Compound, Space group, System, Theory, Cell volume per atom [Å³ per atom], lab value
Li2AgF3, #139, -, PBE, 12.2, -
Ta2O5, #65, -, PET-OMAD-S (machine-learned potential), 13.8, Ta2O5 (Pmmm): volume = 12.73 Å³/atom (diffraction)
HfSSe, #12, pressure: 6 GPa, rev-vdW-DF2, 21.1, -
SmNaS2, #123, -0.8% isotropic strain within the (001) plane, PBE, 23.1, -
BiAuCl4, #65, -, PET-MAD-S 1.6+D3(BJ) (machine-learned potential), 28.8, -
Cd2SeTe, P3m1, -1.5% biaxial strain in the (0001) plane, PBE, 32.4, -
Hf3Ti3Al6C10, P3m1, at 10 GPa, PET-OMat-S (machine-learned potential), 10.9, -
Zn2HfSnN4, Pc, -, PET-MAD-S 1.6 (machine-learned potential), 13.4, -
HfZr2TaSi4, Pmmm, at 4.5 GPa, PBEsol, 16.3, -
Sn4Pt, #68, -, SevenNet-0 (machine-learned potential), 24.8, volume = 23.39 Å³/atom (diffraction)
NiPt3Ge2Si2, #6, -, SevenNet-l3i5 (machine-learned potential), 15.3, -
ZrHf3Si4, Pm, -, PBEsol, 16.9, -